## olivine magnesium orthosilicate
optB86b-vdW results
polycrystalline shear modulus G: 78.8 GPa
Young's modulus (isotropic average): 195 GPa
isotropic Poisson ratio ν: 0.238
C11: 194 GPa
C12: 69.5 GPa
C13: 65.5 GPa
experimental value: shear modulus 81.4 GPa (forsterite), Young's modulus 198 GPa (296 K, from the bulk modulus and Poisson's ratio measured by Chung), Poisson's ratio 0.247 (forsterite, polycrystal, 298 K, nonporous synthetic aggregate)

## magnesium aluminate spinel (Fd3̄m, No. 227)
revTPSS results
polycrystalline shear modulus G: 98.6 GPa
Young's modulus (isotropic average): 252 GPa
isotropic Poisson ratio ν: 0.279
C11: 265 GPa
C12: 152 GPa
C13: 152 GPa
experimental value: shear modulus 108.5 GPa (spinel, 298 K, isotropic average), Young's modulus 275 GPa (spinel, ceramic, 298 K, grain size 50-200 um), Poisson's ratio 0.26 (spinel, polycrystal, 293 K), C11 282.9 GPa (spinel, 293 K), C12 153 GPa (cubic, single crystal)

## gamma-titanium aluminide (P4/mmm, No. 123)
vdW-DF-cx results
polycrystalline shear modulus G: 71.6 GPa
Young's modulus (isotropic average): 179 GPa
isotropic Poisson ratio ν: 0.250
C11: 210 GPa
C12: 60.7 GPa
C13: 89.7 GPa
experimental value: TiAl (γ, P4/mmm): shear modulus 75.7 GPa (298 K), Young's modulus 175 GPa, Poisson's ratio 0.238

## rutile nickel fluoride (P4₂/mnm, No. 136)
HSE06+D3 results
remark: D3 may have made this false
polycrystalline shear modulus G: 45.0 GPa
Young's modulus (isotropic average): 120 GPa
isotropic Poisson ratio ν: 0.339
C11: 147 GPa
C12: 116 GPa
C13: 94.4 GPa
experimental value: shear modulus 45.9 GPa (rutile, 300 K, Hill average from single-crystal elastic constants, ultrasonic pulse), Poisson's ratio 0.331 (rutile, 300 K, Hill average from single-crystal elastic constants, ultrasonic pulse), C11 145 GPa (300 K, ultrasonic pulse superposition), C12 110.4 GPa (300 K, ultrasonic pulse superposition), C13 90.9 GPa (300 K, ultrasonic pulse superposition)

## YNi2B2C (I4/mmm)
rev-vdW-DF2 results
polycrystalline shear modulus G: 75.7 GPa
Young's modulus (isotropic average): 201 GPa
isotropic Poisson ratio ν: 0.324
C11: 287 GPa
C12: 142 GPa
C13: 144 GPa
experimental value: C11 284 GPa (single crystal, 300 K, ultrasonic time of flight), C12 157 GPa (300 K, ultrasound), C13 125 GPa (300 K, ultrasound)

## rutile ZnF2 (P42/mnm)
vdW-DF2 results
polycrystalline shear modulus G: 31.5 GPa
Young's modulus (isotropic average): 85.2 GPa
isotropic Poisson ratio ν: 0.350
C11: 109 GPa
C12: 82.6 GPa
C13: 78.7 GPa
experimental value: shear modulus 39.4 GPa, Poisson's ratio 0.341 (rutile, 298 K, Hill average of single-crystal constants, ultrasonic pulse), C11 125.5 GPa, C12 91.8 GPa, C13 83 GPa

## C15 Al₂Ca (Fd3̄m, No. 227)
r2SCAN+rVV10 results
polycrystalline shear modulus G: 46.3 GPa
Young's modulus (isotropic average): 111 GPa
isotropic Poisson ratio ν: 0.200
C11: 125 GPa
C12: 30.0 GPa
C13: 30.0 GPa
experimental value: Young's modulus 85.5 GPa (nanoindentation), C11 97 GPa

## phenacite (beryllium silicate)
rVV10 results
polycrystalline shear modulus G: 96.1 GPa
Young's modulus (isotropic average): 244 GPa
isotropic Poisson ratio ν: 0.271
C11: 310 GPa
C12: 130 GPa
C13: 85.7 GPa
experimental value: shear modulus 98.9 GPa (phenacite, single crystal, 298 K, isotropic average), C11 341.9 GPa (phenacite, single crystal, 298 K), C12 148 GPa, C13 136 GPa (phenacite, single crystal, 298 K)

## zinc-blende cadmium selenide
SCAN results
polycrystalline shear modulus G: 16.2 GPa
Young's modulus (isotropic average): 44.0 GPa
isotropic Poisson ratio ν: 0.361
C11: 64.7 GPa
C12: 46.6 GPa
C13: 46.6 GPa
experimental value: CdSe (F-43m): Young's modulus 53 GPa (film, on GaSb (211)B substrate, nanoindentation); CdSe (P63mc): shear modulus 15.29 GPa (polycrystal, 295 K, from pulse-echo speeds of sound), Poisson's ratio 0.38 (polycrystal, 295 K, from pulse-echo speeds of sound)

## AuGa2 (Fm-3m)
HSEsol results
polycrystalline shear modulus G: 26.5 GPa
Young's modulus (isotropic average): 72.9 GPa
isotropic Poisson ratio ν: 0.373
C11: 116 GPa
C12: 85.2 GPa
C13: 85.2 GPa

## orthorhombic gadolinium orthoferrite
DFT-PBEsol results
polycrystalline shear modulus G: 72.0 GPa
Young's modulus (isotropic average): 191 GPa
isotropic Poisson ratio ν: 0.324
C11: 271 GPa
C12: 151 GPa
C13: 139 GPa

## orthorhombic cadmium antimonide (CdSb) (Pbca, No. 61)
DFT (LDA) results
polycrystalline shear modulus G: 21.6 GPa
Young's modulus (isotropic average): 57.1 GPa
isotropic Poisson ratio ν: 0.321
C11: 79.1 GPa
C12: 40.2 GPa
C13: 34.7 GPa